Computed values

γ-TiAl (P4/mmm) (uniaxial [001] strain of -2%) was studied in EAM (force field) (remark: without LO-TO splitting), where its highest-frequency Γ mode without LO–TO splitting equals 425 cm⁻¹.

Within GGA-PBEsol, PbSnSSe (R3m) (+0.8% uniaxial strain along [1-100]) (remark: doubtful: the cells may differ in a second way, such as a distortion that only some of them made, so their differences needn't come from the stated change; without LO-TO splitting) is found to have a highest-frequency Γ mode without LO–TO splitting of 224 cm⁻¹.

Within MACE-MPA-0 (machine-learned potential), Ga₄AlP₄Sb (Imm2) (biaxial ε∥ = -1%, (001) plane) (remark: without LO-TO splitting) is found to have a highest-frequency Γ mode without LO–TO splitting of 420 cm⁻¹.

kesterite Ag₂ZnSiS₄ (uniaxial [110] strain of +1.6%) was studied in r²SCAN (remark: without LO-TO splitting), where its highest-frequency Γ mode without LO–TO splitting equals 497 cm⁻¹.

Ba₃In₂As₃P (C2) (under an applied pressure of 2 GPa) was studied in HSE06 (remark: without LO-TO splitting), where its highest-frequency Γ mode without LO–TO splitting equals 316 cm⁻¹.

Within r²SCAN, VNiIrPt (Pmmm) (remark: doubtful; without LO-TO splitting) is found to have a highest-frequency Γ mode without LO–TO splitting of 244 cm⁻¹.

Within MACE-MPA-0 (machine-learned potential), La₂Au₄ZnGaIn₂ (C222) (remark: without LO-TO splitting) is found to have a highest-frequency Γ mode without LO–TO splitting of 161 cm⁻¹.

zinc-blende HgSe (F-43m) (-2% biaxial strain in the (110) plane) was studied in Stillinger-Weber (force field) (remark: without LO-TO splitting), where its highest-frequency Γ mode without LO–TO splitting equals 221 cm⁻¹. In the lab, unstrained HgSe (F-43m) shows a highest zone-centre phonon of 133 cm⁻¹ (90 K, Raman scattering).

Within HISS, PdAu2Zn2 (R-3m) (-1.5% biaxial strain in the (0001) plane) (remark: without LO-TO splitting) is found to have a highest-frequency Γ mode without LO–TO splitting of 193 cm⁻¹.

Within r²SCAN, WPd2 (Immm) (+2% biaxial strain in the (001) plane) (remark: without LO-TO splitting) is found to have a highest-frequency Γ mode without LO–TO splitting of 225 cm⁻¹.

HfPtPdAu (I-4m2) was studied in HSE06 (remark: without LO-TO splitting), where its highest-frequency Γ mode without LO–TO splitting equals 168 cm⁻¹.

TaAs₂ (C2/m) was studied in GGA-PBEsol (remark: without LO-TO splitting), where its highest-frequency Γ mode without LO–TO splitting equals 279 cm⁻¹. As measured, it has a highest zone-centre phonon of 286.3 cm⁻¹ (monoclinic, single crystal, 10 K, polarized Raman scattering).